DFT results

Task: estimate the rev-vdW-DF2 result for N adsorbed on Rh(111) (most favorable site of the most weakly adsorbed atom at a surface coverage of 5.3 N atoms per nm² (3 per supercell), the rest left on the surface).
Answer: N height above the topmost atoms of the clean surface 1.15 angstrom, shortest N–Rh distance 1.90 angstrom, distance from N to its nearest N neighbor in the adlayer 4.66 angstrom and Bader effective charge of N -0.62 e

Q: What does optB88-vdW//rev-vdW-DF2 give for adsorbed CH₃NHCH₂CH₂N(CH₃)CH₃ on Si-terminated CoSi₂(111) (remark: the same calculation in rev-vdW-DF2 missed its lab check)?
A: The adsorption energy E_ads (negative = bound) is -1.79 eV and the E_form (ref. CH₄(g), NH₃(g), H₂(g)) is 3.17 eV.

Q: What does harmonic transition-state theory on optB88-vdW//rev-vdW-DF2 give for CNH₂* → NH₂* + C* on Si-terminated Mo₃Si(110) (remark: the same calculation in rev-vdW-DF2 missed its lab check on barriers)?
A: The log10 of the rate constant of the forward reaction in s⁻¹ at 200 °C is 1.1, the log10 of the rate constant of the forward reaction in s⁻¹ at 300 °C is 3.3, the log10 of the rate constant of the forward reaction in s⁻¹ at 400 °C is 4.8 and the log10 of the reverse rate coefficient in s⁻¹ per surface site at 300 °C, for unit coverages of the reacting species is 3.1.

Q: What does r²SCAN give for Bi solute atom at the Σ3 (112) symmetric tilt grain boundary about [1-10] in fcc Cu (areal solute density 1/0.63 nm⁻²) (remark: this method missed its lab check)?
A: The minimum segregation energy over all sites, relative to a substitutional site in bulk Cu (negative if bound) is -0.67 eV.

Q: What does HSE06 on r2SCAN geometries give for a Ga atom (bonded to 4 O; 3.72 Å from the defect) at an O vacancy holding two H (charge 0; as two H on metals; the missing O was bonded to 2 In, 1 Ga and 1 Zn; nearest metals Ga at 1.8 Å, In at 2.2 Å, In at 2.3 Å, Zn at 2.3 Å and In at 3.6 Å) in amorphous InGaZnO₄ quenched at 270 K/ps (remark: such values missed their lab check; a learned potential made the glass)?
A: The C_Q(⁷¹Ga) is 12.2 MHz.

Q: What does ωB97X-D3(BJ) give for gaseous RuH(SiHCl2)(chd)(CO)2 (chd: 1,3-cyclohexadiene) (remark: a species has a lower, rearranged form)?
A: The μ_tot is 5.16 D.

Q: What does PBE0-D3(BJ)//ωB97X-D3(BJ) give for the gas-phase dissociation SnMeI → SnI + CH3 (remark: not checked against measurements)?
A: The D_0 is 2.24 eV.

Task: estimate the GGA-PBEsol result for yttrium-doped ZrO₂ in the polar Pca2_1 phase, Y on 12.5% of cation sites with compensating V_O on 3.12% of O sites (biaxially strained (+2%) (001) film, one Zr₂₈Y₄O₆₂ special quasi-random supercell, monodomain state, direction 1 the long axis and direction 3 the polar axis, with P measured from fluorite) (remark: not checked against measurements; a more distorted form of the stress-free polar phase is lower).
Answer: stress-form piezoelectric constant (e33) -1.66 C/m², stress-form piezoelectric constant (e31) -1.76 C/m², stress-form piezoelectric constant (e32) -1.45 C/m², stress-form piezoelectric constant (e15) -0.28 C/m² and stress-form piezoelectric constant (e24) 0.59 C/m²

Task: estimate the PBEsol (partly with r2SCAN force constants) + T-matrix and Boltzmann transport result for V_Si in diamond cubic Si (Fd-3m, #227) (charge state +2, free-carrier scattering neglected, defect concentration 1 × 10²⁰ cm⁻³) (remark: the same calculation in r2SCAN missed its lab check on dopants that give free carriers; the change in the bonds probably reaches beyond the atoms calculated; from a small supercell, whose images affect the defect strongly; a lower structure may have been missed; this charge state may not be the stable one; rough, as an atom is too loosely held to be harmonic; sensitive to a small gap between the defect's levels).
Answer: lattice thermal conductivity reduction at 300 K 71 % and additional thermal resistivity at 300 K 19 m K/kW

Task: estimate the ωB97X-D3(BJ) result for gaseous TaH2Cl3 (name: trichlorodihydridotantalum).
Answer: center–ligand internuclear distance R(Ta–H) 1.736 angstrom, shortest center-to-ligand Ta-Cl distance 2.266 angstrom, longest Ta(center)–Cl(ligand) distance 2.281 angstrom, Cl-Ta-Cl bond angle (min.) 102 degrees, largest Cl–Ta–Cl bond angle 156 degrees and smallest Cl–Ta–H valence angle 84 degrees

Q: What does B2GP-PLYP-D3(BJ)//ωB97X-D3(BJ) give for e + SOF₃ → O + SF₃+ + 2e (dissociative ionization, gas phase) (remark: not checked against measurements)?
A: The thermodynamic threshold energy at 0 K is 12.26 eV.

Task: estimate the PBEsol ΔSCF on r2SCAN+rVV10 geometries result for a surface Ru atom (bonded to 9 Ru, and to O of the adsorbate; level with the adsorbate-free surface's top heavy atom; one of 2 alike) beside intact adsorbed HCHO on adsorbate-free Ru (0001) facet (coverage = 0.99/nm2).
Answer: E_B(Ru 3d5/2) (E_F = 0, calibrated to one experimental line) 279.82 eV and Ru 3d5/2 relative binding energy (substrate line set to zero) -0.17 eV

Task: estimate the GGA-PBEsol result for MoPt2 (Immm) (remark: the lattice has imaginary phonons at 295 K in one or more functionals).
Answer: cell parameter a 2.746 angstrom, b-axis length 3.9318 angstrom and c-axis lattice parameter 8.2628 angstrom
When it is measured, a = 2.765, b = 3.938, c = 8.296 Å (diffraction, on the paper's own axes).

Task: estimate the harmonic transition-state theory on r2SCAN+rVV10//rev-vdW-DF2 result for the reaction ring-C6* → chain-C6* on Al/Rh-terminated RhAl(110) (chain-C6: a chain of bare carbon atoms, ring-C6: a ring of bare carbon atoms) (remark: the same calculation in rev-vdW-DF2 missed its lab check on barriers).
Answer: log10 of the rate constant of the forward reaction in s⁻¹ at 200 °C 9.4, log10 of the rate constant of the forward reaction in s⁻¹ at 300 °C 10.1, log10 of the rate constant of the forward reaction in s⁻¹ at 400 °C 10.6 and log10(k_rev/s⁻¹) at 300 °C -6.7

Q: What does HSE06 give for the vacancy-Li pair (Vac_{N}–Li_{Ga}) in wurtzite GaN (ground-state configuration in each charge state) (remark: not checked against measurements)?
A: The hydrostatic strain-induced shift in formation energy for charge state q = -1 at ΔV/V = -1.5%, with E_F at the valence band maximum is -51 meV, the hydrostatic strain-induced shift in formation energy for charge state q = -1 at ΔV/V = +1.5%, with E_F at the valence band maximum is 30 meV, the formation enthalpy change of the defect in charge state -1 with -2% equibiaxial strain in the (001) plane, Fermi energy at the valence-band edge is -306 meV, the formation enthalpy change of the defect in charge state -1 with +2% equibiaxial strain in the (001) plane, Fermi energy at the valence-band edge is -19 meV, the strain-induced shift in formation energy for the lowest-energy defect orientation, uniaxial stress along [100], -1% strain, q = -1, E_F = E_VBM is -80 meV and the strain-induced shift in formation energy for the lowest-energy defect orientation, uniaxial stress along [100], +1% strain, q = -1, E_F = E_VBM is -9 meV.

Task: estimate the RPBE-D3//r2SCAN+rVV10 result for BCl3 adsorbed on hydroxylated monoclinic HfO2(-111), with 2.3 terminal OH, 2.3 bridging OH and 2.3 H2O per nm² (coverage 0.76 per nm², intact) (remark: not checked against measurements; partly dissociated, with a bond stretched by over 18%; a bond of the surface opens).
Answer: adsorption energy (negative if bound) -1.65 eV

Q: What does rev-vdW-DF2 give for the surface reaction Al(N(CH₃)₂)3(ads) + RuCl₂(CO)₃(ads) → Al(N(CH₃)₂)3Cl(ads) + RuCl(CO)₃(ads) on Al-terminated RuAl(100) (remark: close to its periodic image, so may depend on the cell's size; further bonds break past the saddle)?
A: The Ru–Cl distance in the transition state, breaking bond is 3.13 angstrom, the d(Al–Cl) at the transition state for the incipient bond is 3.80 angstrom, the magnitude of the TS imaginary frequency with the slab atoms held fixed is 33 cm-1, the net Bader charge of the adsorbate at the transition state is -3.08 e and the zero-point vibrational energy correction to the forward reaction barrier is 0.00 eV.

Q: What does r²SCAN give for an In atom (neighbours O at 2.06, 2.08, 2.12, 2.54 and 2.54 Å; H at 1.74 Å; nearest metal Zn at 3.03 Å; 1.74 Å from the defect) at interstitial H (charge -1; as H on metal; nearest metals In at 1.7 Å, In at 2.0 Å, Ga at 2.6 Å, Ga at 2.7 Å and Ga at 3.5 Å) in amorphous In-Ga-Zn-O (In:Ga:Zn = 3:2:1) (remark: such values missed their lab check, which had only other elements; a learned potential made the glass; usually not the lowest form at this charge)?
A: The indium-115 quadrupolar coupling C_Q is -264 MHz and the EFG asymmetry parameter η is 0.78.

Task: estimate the RPBE on r2SCAN+rVV10 geometries result for Sb single atom on pristine 1H-phase WSe₂ monolayer, free-standing (remark: not checked against measurements; assumes that the spin changes freely).
Answer: E_b for penetration through the sheet, from the landing site 5.74 eV

Q: What does r2SCAN+rVV10 give for SiF4 adsorbed on bare α-Al2O3(0001) (coverage 0.73 per nm², intact) (remark: partly dissociated, with a bond stretched by over 18%; a bond of the surface opens)?
A: The deformation energy of the surface is 1.95 eV, the deformation energy of the adsorbate is 4.45 eV, the interaction energy between the deformed adsorbate and the deformed surface is -8.70 eV, the nonlocal correlation contribution to the adsorption energy (dispersion) is -0.27 eV, the change in zero-point vibrational energy on adsorption is 0.04 eV and the harmonic wavenumber of the highest-frequency adsorbate mode is 1007 cm-1.

Task: estimate the transition-state theory with Eckart tunneling on ωB97M-V//ωB97X-D3(BJ) result for the protolytic elimination of CH₃CHCH₂ from Rh(CH₂CHCH₂)₃ + H₂O₂ to form Rh(CH₂CHCH₂)₂(OOH) in the gas phase (remark: this method missed its lab check on rates).
Answer: log10(k_∞/cm³ molecule⁻¹ s⁻¹) at 100 °C -20.9, log10(k_∞/cm³ molecule⁻¹ s⁻¹) at 200 °C -19.7, log10(k_∞/cm³ molecule⁻¹ s⁻¹) at 300 °C -18.8 and log10(k_∞/cm³ molecule⁻¹ s⁻¹) at 400 °C -18.2

Q: What does r2SCAN+rVV10 give for the 180° domain wall on (31-40) in wurtzite ZnSe (an IDB* with a kink every 3½ cells, whose step moves those kinks, at +3% biaxial strain across the polar axis)?
A: The Zn mean bond length (domain interior) is 2.479 angstrom, the Zn mean bond length (domain wall) is 2.481 angstrom and the average Zn bond length at the saddle point of domain-wall motion is 2.478 angstrom.

Q: What does PW6B95-D3(BJ)//ωB97X-D3(BJ) give for the product complex of the gas-phase protolysis Ir(MeCp)(chd) + CH3OH → Ir(CH3O)(chd) + MeCpH (singlet; MeCpH: 1-methylcyclopentadiene, chd: 1,3-cyclohexadiene) (remark: not checked against measurements)?
A: The relative enthalpy ΔH at 298 K (isolated reactants taken as zero) is 91.5 kJ/mol.

Q: What does rev-vdW-DF2 give for OBO/Mo(321)?
A: The closest O(ads)–Mo(surf) contact is 2.16 angstrom, the closest B(ads)–Mo(surf) contact is 2.26 angstrom and the longest O-B bond length in the adsorbate is 1.40 angstrom.